First-principles data

[r2SCAN+rVV10] ScTh2O2S3 (I4/mmm): crystallographic density Dx = 7.10 g cm⁻³, energy relative to competing phases = 81 meV per atom, atomisation energy per atom = 6.96 eV per atom, electronic density of states at the Fermi level N(EF) = 0.33 per eV per atom
[r2SCAN+rVV10] tetragonal VMg3S4 (I4/mmm, #139): E_form = -1.6 eV per atom
[DFT-r2SCAN] monoclinic ZnAs6(001) surface (Cm, #8): surface formation energy = 0.4 J/m2
[DFT-r2SCAN] monoclinic Nb2Ti6La5Li3O26 (P2, #3): crystallographic density Dx = 5.11 g cm⁻³, energy relative to competing phases = 32 meV per atom, atomisation energy per atom = 6.66 eV per atom
[DFT-HSE06] trigonal In2SrAsP (P-3m1, #164): calculated min. direct gap = 0.65 eV
[G0W0@r2SCAN] 3R-TaS2: λ_IMFP of electrons at an energy of 5 eV (G0W0) = 0.5 nm, G0W0 hole lifetime at 2 eV = 3.5 fs, hole IMFP at 2 eV (G0W0) = 1.1 nm
[DFT-HSE06] tetragonal SnCdMgGeP4 (I-4, #82): total magnetic moment per atom = 0.0 μB/atom
[DFT-PBEsol] Nd2AlO3 (Immm) (remark: 4f levels left out): calculated band gap = 0.0 eV
[DFT-HSE06] VMoO5 (P4/nmm): volume = 15 Å^3/atom; vs lab value: VMoO5 (P4/n): volume 13.30 Å³/atom (diffraction)
[DFT-r2SCAN] Hf3Ge (P42/n): E_form = -0.5 eV per atom
[DFT-PBEsol] tetragonal Re4Mo5W3Ti2 (P4/mmm, #123): bulk modulus = 294 GPa
[r2SCAN, with independent particles] rhombohedral Ta2CAs2 (R-3m, #166): imaginary refractive index k of the film at 193 nm = 2.41, n (film, λ = 193 nm) = 1.72